Computed values

Formula & Symmetry & System & Method & Result & measured \\
\hline
Ga2In3As5 & R3m & (11-20) surface, 8.4 Å film & r2SCAN & E$_{surf}$ 0.55 J m-2 & - \\
Janus SnSSe & - & - & rev-vdW-DF2 & calculated largest spacing between adjacent energy levels near the Fermi level 0.693 eV; calculated E$_{LUMO}$ − E$_{HOMO}$ 0.693 eV & SnSSe (alloy, P-3m1): band gap = 1.59 eV (nanostructure, diffuse reflectance) \\